Computed values

When In4PbS3 (I4/mmm) is calculated with hybrid DFT (HSE06), the formation energy is -0.29 eV/atom.

We ran DFT (r2SCAN) on ordered MgSn0.5Ge0.5As2 (I-4) and found that its formation energy is -0.39 eV/atom.

We ran hybrid DFT (HSE06) on ordered Cs0.2Rb0.2Li0.6I (Cm) and found that its formation energy is -1.54 eV/atom.

When CdBe4SSe4 (I-4m2) is calculated with PET-OMat-S (machine-learned potential), the formation energy is -0.76 eV/atom.

We ran DFT (r2SCAN) on TlHgRhI6 (P312) and found that its formation energy is -0.54 eV/atom.

We ran PET-MAD-S 1.6 (machine-learned potential) on Ta2NbAu (P4/mmm) and found that its formation energy is -0.07 eV/atom.

When Sn2Cu (I4/mcm) is calculated with hybrid DFT (HSE06), the formation energy is 0.07 eV/atom.

When ordered Ga0.5Al0.5P (R3m) is calculated with hybrid DFT (HSE06) (remark: doubtful: it includes the strain energy of another functional's geometry), the formation energy is -0.62 eV/atom.

When Ag3VSe4 (P-43m) is calculated with AM05, the formation energy is -0.32 eV/atom.

When Pt5IrSi3 (Amm2) is calculated with MS-B86bl (remark: doubtful: it includes the strain energy of another functional's geometry), the formation energy is -0.57 eV/atom.

When LiTiPtGa (F-43m) is calculated with DFT (PBEsol), the formation energy is -0.81 eV/atom.

We ran r2SCAN+SOC on Pt3Al (I4/mcm) and found that its formation energy is -0.70 eV/atom. Experiment gives Pt3Al (P4/mbm) a formation enthalpy of -280 kJ/mol (quoted from the de Boer 1988 and Pretorius 1991 compilations).